According to PBEsol, Mo₂Nb (Fmmm) (remark: without LO-TO splitting) has a highest-frequency Γ mode without LO–TO splitting of 240 cm-1.
At the LDA level, CdMnCl4 (C2/m) (remark: without LO-TO splitting) shows a highest-frequency Γ mode without LO–TO splitting of 251 cm-1.
According to PET-OMat-S (machine-learned potential), AgCuNiSn (F4̄3m) (remark: without LO-TO splitting) has a highest-frequency Γ mode without LO–TO splitting of 177 cm-1.
According to PET-OMat-S (machine-learned potential), CuNiPtZn (Pmm2) (remark: without LO-TO splitting) has a highest-frequency Γ mode without LO–TO splitting of 226 cm-1.
According to PBE, As₅GaIn₄ (Imm2) (remark: without LO-TO splitting) has a highest-frequency Γ mode without LO–TO splitting of 230 cm-1. Measurements on In0.8Ga0.2As (alloy, F-43m) find a highest zone-centre phonon of 250 cm⁻¹ (far-infrared reflectivity).
According to LDA, SnZnSe2 (R3m) (remark: without LO-TO splitting) has a highest-frequency Γ mode without LO–TO splitting of 250 cm-1.
According to MACE-MPA-0 (machine-learned potential), Cu₂TiZr (P4/mmm) (remark: without LO-TO splitting) has a highest-frequency Γ mode without LO–TO splitting of 201 cm-1.
According to PBEsol, SrZn2Si2 (Imm2) (remark: without LO-TO splitting) has a highest-frequency Γ mode without LO–TO splitting of 352 cm-1.
According to MACE-MPA-0 (machine-learned potential), CdMgO₄Zn₂ (Cm) (remark: without LO-TO splitting) has a highest-frequency Γ mode without LO–TO splitting of 521 cm-1.
At the MACE-MPA-0 (machine-learned potential) level, Cd₄MgSTe₄ (Cm) (remark: without LO-TO splitting) shows a highest-frequency Γ mode without LO–TO splitting of 247 cm-1.
According to PBEsol, N₃Sc₂Y (Immm) (remark: without LO-TO splitting) has a highest-frequency Γ mode without LO–TO splitting of 549 cm-1.
At the PBEsol level, As₂CoFe (Pmn2₁) (remark: without LO-TO splitting) shows a highest-frequency Γ mode without LO–TO splitting of 337 cm-1.
At the MACE-MPA-0 (machine-learned potential) level, NiPd (P3̄m1) (remark: without LO-TO splitting) shows a highest-frequency Γ mode without LO–TO splitting of 262 cm-1.
According to LDA, HfN₂Nb (P3̄m1) (remark: without LO-TO splitting) has a highest-frequency Γ mode without LO–TO splitting of 677 cm-1.
According to PBEsol, CoNiRu₂ (Pmmm) (remark: without LO-TO splitting) has a highest-frequency Γ mode without LO–TO splitting of 248 cm-1.
According to LDA, C₃NbTa₂ (P3̄m1) (remark: without LO-TO splitting) has a highest-frequency Γ mode without LO–TO splitting of 681 cm-1.
At the PET-OMat-S (machine-learned potential) level, Cu₅W (P6₃22) (remark: without LO-TO splitting) shows a highest-frequency Γ mode without LO–TO splitting of 227 cm-1.
At the PBEsol level, HfN₄Sr₂Zr (C2/m) (remark: without LO-TO splitting) shows a highest-frequency Γ mode without LO–TO splitting of 595 cm-1.
At the PET-MAD-S 1.6 (machine-learned potential) level, MoN₂Nb (P6̄m2) (remark: without LO-TO splitting) shows a highest-frequency Γ mode without LO–TO splitting of 713 cm-1.
According to PET-OMAD-S (machine-learned potential), Al₆In (C2/m) (remark: without LO-TO splitting) has a highest-frequency Γ mode without LO–TO splitting of 299 cm-1.
According to LDA, Cd₂S₃Se₂Zn₃ (R3m) (remark: without LO-TO splitting) has a highest-frequency Γ mode without LO–TO splitting of 343 cm-1.
According to LDA, CoRh (Pmmn) (remark: without LO-TO splitting) has a highest-frequency Γ mode without LO–TO splitting of 289 cm-1.
At the Stillinger-Weber (force field) level, HgSe₂Zn (P6₃mc) (remark: without LO-TO splitting) shows a highest-frequency Γ mode without LO–TO splitting of 317 cm-1.
At the PBEsol level, Al5PAs4 (Cm) (remark: without LO-TO splitting) shows a highest-frequency Γ mode without LO–TO splitting of 413 cm-1.
According to PBEsol, AlInN₅Sc₃ (I4mm) (remark: without LO-TO splitting) has a highest-frequency Γ mode without LO–TO splitting of 764 cm-1.
According to PBE, CoCuNi (I4mm) (remark: without LO-TO splitting) has a highest-frequency Γ mode without LO–TO splitting of 261 cm-1.
According to PET-OMat-S (machine-learned potential), FeCoB (Ima2) (remark: without LO-TO splitting) has a highest-frequency Γ mode without LO–TO splitting of 532 cm-1.
According to PBE+D3(BJ), Al2SeS (P63mc) (remark: without LO-TO splitting) has a highest-frequency Γ mode without LO–TO splitting of 479 cm-1.
According to PET-OMat-S (machine-learned potential), CrPtTe2 (P-3m1) (remark: without LO-TO splitting) has a highest-frequency Γ mode without LO–TO splitting of 183 cm-1.
According to PW91, BaBrSb (Fdd2) (remark: without LO-TO splitting) has a highest-frequency Γ mode without LO–TO splitting of 106 cm-1.
At the PET-OMat-S (machine-learned potential) level, CIn₂S (R3m) (remark: without LO-TO splitting) shows a highest-frequency Γ mode without LO–TO splitting of 504 cm-1.
At the PBEsol level, HfN₂W (P6̄m2) (remark: without LO-TO splitting) shows a highest-frequency Γ mode without LO–TO splitting of 590 cm-1.